DFT results

| crystal | symmetry | system | theory | remark | result | measured |
|---|---|---|---|---|---|---|
| MgSnAs2 | Cm | - | PBEsol+D3 | - | average DOS within approximately ±0.2 eV of the Fermi level 0.098 states/eV per atom | - |
| tetragonal AuInPd | I4mm, tetragonal | - | r²SCAN-L | - | ΔHf -0.32 eV per atom | - |
| monoclinic Au₃PS₂Te₂ | Pc, monoclinic | constrained to the Ag₃PTe₂S₂ lattice | GGA-PBEsol | - | me* 0.58 m_0 | - |
| Sr2UNiO6 | Fm-3m | - | PBEsol0 | - | largest local magnetic moment (spin contribution) 1.658 μB | - |
| hexagonal B₆Hf₂Mg | P6/mmm, hexagonal | constrained to the MgNb₂B₆ lattice | TPSS | - | average DOS within approximately ±0.2 eV of the Fermi level 0.149 states/eV per atom | - |
| Ag3TaSSe3 | R3m | +2% biaxial strain in the (11-20) plane | HSE | - | calculated minimum direct energy gap 3.018 eV; directionally averaged hole effective mass (harmonic mean) 0.726 m_0; energy relative to the unstrained structure 2.476 meV per atom; direction-averaged in-plane stress σip (positive for tension) 0.658 GPa | - |
| monoclinic Li₂O₃Ru | C2/c, monoclinic | C2 ordered phase, 56% dissimilar pairs | GGA-PBEsol | doubtful | ΔHf -1.61 eV per atom | - |
| tetragonal Ba₂CuO₇Si₂ | P4̄2₁m, tetragonal | 2 GPa | HSE | - | average volume per atom 15.0 Å³/atom | Ba2CuO7Si2 (P-421m) at ambient pressure: volume = 15.19 Å³/atom (diffraction) |
| cubic AsU | Pm3̄m, cubic | - | WC | - | average DOS within approximately ±0.2 eV of the Fermi level 2.288 states/eV per atom; average electron speed at the Fermi level 1.403 10⁵ m/s; spin polarisation near the Fermi level 80.60 %; largest local magnetic moment (spin contribution) 2.231 μB | AsU (rock-salt, Fm-3m): ordered moment = 1.93 μB (for U, antiferromagnetic phase between 66 and 128 K, neutron diffraction) |
| trigonal AsB₄P₃ | P3m1, trigonal | +3.6% shear deformation between [112̄0] and [11̄00] | HSE | - | calculated minimum direct energy gap 2.874 eV | - |
| LaCrC2 | Amm2 | at 2 GPa | PBEsol+SOC | - | magnetization M 0.30 Bohr magnetons per atom | - |
| rhombohedral GeS₁₀Sb₆ | R3̄m, rhombohedral | (0001) biaxial strain, ε = +3% | r²SCAN+rVV10 | - | calculated band gap 0.29 eV | - |
| tetragonal B₂FeIrSc | I4̄m2, tetragonal | - | MVS | - | average DOS within approximately ±0.2 eV of the Fermi level 0.450 states/eV per atom; spin polarisation near the Fermi level -11.20 %; largest local magnetic moment (spin contribution) 2.625 μB | - |
| monoclinic Al₄Ga₂N₃P₃ | Cm, monoclinic | (100) biaxial strain, ε = +2% | TPSS | - | calculated minimum direct energy gap 0.554 eV | - |
| tetragonal Au₆PdSn | I4/mmm, tetragonal | constrained to the PdAu₆Ga lattice | r²SCAN | - | mean nearest-neighbour distance 2.827 Å; mean Sn-site bond distance (CN = 12) 2.882 Å | - |
| orthorhombic CoCuSe₄Sn | Imma, orthorhombic | - | GGA-PBEsol | - | average DOS within approximately ±0.4 eV of the Fermi level 0.377 states/eV per atom | - |